DFT results

PdRhBa2 (space group R3m), +2.25% uniaxial strain along [1-100] by DFT-r2SCAN => lattice parameter a 4.556 Å, length of lattice vector c 26.05 Å, ρ 5.241 g cm⁻³, avg. NN distance rNN 2.929 Å, minimum first-shell distance around Ba 3.262 Å, d_max from Ba to its first coordination shell 3.361 Å
Ca3SrS4 (space group Cmmm) by DFT-r2SCAN => lattice parameter a 8.197 Å, b 11.59 Å, length of lattice vector c 4.097 Å, ρ 2.868 g cm⁻³, avg. NN distance rNN 2.872 Å
Janus SnSSe (space group P3m1), +1% uniaxial strain along [11-20] by r²SCAN+D3(BJ) => lattice parameter a 3.745 Å, length of lattice vector c 6.066 Å, ρ 5.146 g cm⁻³, avg. NN distance rNN 2.621 Å, minimum first-shell distance around Sn 2.592 Å, d_max from Sn to its first coordination shell 2.691 Å
BiAgCa (space group P63mc) by DFT-r2SCAN => lattice parameter a 4.850 Å, length of lattice vector c 7.837 Å, ρ 7.425 g cm⁻³, avg. NN distance rNN 2.989 Å; vs expt.: a = 4.802, c = 7.826 Å (powder XRD)
MoNbZr (space group I4mm) by DFT-r2SCAN => lattice parameter a 3.298 Å, length of lattice vector c 10.28 Å, ρ 8.318 g cm⁻³, avg. NN distance rNN 2.789 Å
NbTaCN (space group R3m) by DFT-r2SCAN => lattice parameter a 3.144 Å, length of lattice vector c 15.47 Å, ρ 11.28 g cm⁻³, avg. NN distance rNN 2.187 Å
Nb2PbBaO6 (space group Fm-3m), at 7.5 GPa by DFT-r2SCAN => lattice parameter a 8.059 Å, ρ 7.947 g cm⁻³, avg. NN distance rNN 2.182 Å, mean bond length between the Pb site and its 12 nearest neighbours 2.849 Å
AlGa2N3 (space group I-4m2), at 7.5 GPa by DFT-r2SCAN => lattice parameter a 3.121 Å, length of lattice vector c 13.19 Å, ρ 5.388 g cm⁻³, avg. NN distance rNN 1.899 Å, minimum first-shell distance around Al 1.872 Å, d_max from Al to its first coordination shell 1.872 Å
scheelite LuNbO4 (space group I41/a) by DFT-r2SCAN => lattice parameter a 5.134 Å, length of lattice vector c 10.82 Å, ρ 7.731 g cm⁻³, avg. NN distance rNN 1.944 Å, mean interatomic distance between niobium and its 4 nearest neighbouring atoms 1.876 Å
Ga2InAlN2As2 (space group Pm) by DFT-r2SCAN => lattice parameter a 5.912 Å, b 3.666 Å, length of lattice vector c 6.381 Å, ρ 5.513 g cm⁻³, avg. NN distance rNN 2.109 Å, β (conventional cell) 91.22 degrees
Ni3Co (space group R-3m) by DFT-r2SCAN => lattice parameter a 2.453 Å, length of lattice vector c 24.27 Å, ρ 9.254 g cm⁻³, avg. NN distance rNN 2.453 Å, minimum first-shell distance around Co 2.453 Å, d_max from Co to its first coordination shell 2.465 Å
Ca4TeSeF4 (space group Cmmm) by DFT-HSE06 => lattice parameter a 5.491 Å, b 12.41 Å, length of lattice vector c 5.493 Å, ρ 3.928 g cm⁻³, avg. NN distance rNN 2.525 Å, minimum first-shell distance around F 2.334 Å
body-centered tetragonal indium, +2% uniaxial strain along [001] by DFT-r2SCAN => lattice parameter a 3.263 Å, length of lattice vector c 4.936 Å, ρ 7.258 g cm⁻³, avg. NN distance rNN 3.263 Å, minimum first-shell distance around In 3.263 Å, d_max from In to its first coordination shell 3.378 Å; vs expt.: unstrained In (face-centred tetragonal, I4/mmm): density 7.31 g/cm³ (293 K); unstrained In (tetragonal, I4/mmm): a = 3.253 Å
MgAgInSe3 (space group Cm) by DFT-HSE06 => lattice parameter a 14.16 Å, b 4.256 Å, length of lattice vector c 6.094 Å, ρ 4.840 g cm⁻³, avg. NN distance rNN 2.580 Å, β (conventional cell) 115.3 degrees
AlInNi2Pt2Ti2 (space group P-4m2), +1% uniaxial strain along [001] by DFT-r2SCAN => lattice parameter a 4.224 Å, length of lattice vector c 6.579 Å, ρ 10.54 g cm⁻³, avg. NN distance rNN 2.624 Å, minimum first-shell distance around Al 2.569 Å, d_max from Al to its first coordination shell 2.594 Å
RbYS2 (space group R-3m), at 1 GPa by DFT-PBEsol => lattice parameter a 3.991 Å, length of lattice vector c 22.52 Å, ρ 3.824 g cm⁻³, avg. NN distance rNN 2.860 Å, minimum first-shell distance around S 2.731 Å, d_max from S to its first coordination shell 2.731 Å; vs expt.: RbYS2 (R-3m) at ambient pressure: a = 4.044 Å (X-ray diffraction)
ScSbSe3 (space group P21/m) by r²SCAN+D3(BJ) => lattice parameter a 6.997 Å, b 3.885 Å, length of lattice vector c 9.638 Å, ρ 5.117 g cm⁻³, avg. NN distance rNN 2.674 Å, β (conventional cell) 90.02 degrees
wolframite-type magnesium molybdate (space group P2/c), at 4 GPa by DFT-r2SCAN => lattice parameter a 4.648 Å, b 5.640 Å, length of lattice vector c 4.851 Å, ρ 4.812 g cm⁻³, avg. NN distance rNN 1.848 Å, minimum first-shell distance around Mo 1.773 Å
ZnSr2Ba (space group I4/mmm) by DFT-r2SCAN => lattice parameter a 5.777 Å, length of lattice vector c 21.21 Å, ρ 3.546 g cm⁻³, avg. NN distance rNN 3.604 Å
Fr4Au4Se3S (space group Imm2) by DFT-r2SCAN => lattice parameter a 7.360 Å, b 14.12 Å, length of lattice vector c 8.771 Å, ρ 7.101 g cm⁻³, avg. NN distance rNN 2.824 Å, minimum first-shell distance around Se 2.437 Å
Re3Si4 (space group I4/mmm), at 16 GPa by DFT-r2SCAN => lattice parameter a 3.003 Å, length of lattice vector c 19.15 Å, ρ 12.90 g cm⁻³, avg. NN distance rNN 2.483 Å, minimum first-shell distance around Si 2.439 Å, d_max from Si to its first coordination shell 3.003 Å
ZnZrMg (space group P4/nmm) by DFT-r2SCAN => lattice parameter a 3.128 Å, length of lattice vector c 11.98 Å, ρ 5.122 g cm⁻³, avg. NN distance rNN 2.855 Å, mean interatomic distance between magnesium and its 12 nearest neighbouring atoms 3.045 Å
GaCd2NaS4 (space group I-42m) by DFT-r2SCAN => lattice parameter a 6.085 Å, length of lattice vector c 10.46 Å, ρ 3.822 g cm⁻³, avg. NN distance rNN 2.401 Å, mean interatomic distance between sulfur and its 4 nearest neighbouring atoms 2.526 Å
Hg4S3Se (space group Pmn21) by DFT-PBEsol => lattice parameter a 8.403 Å, b 7.275 Å, length of lattice vector c 6.857 Å, ρ 7.745 g cm⁻³, avg. NN distance rNN 2.555 Å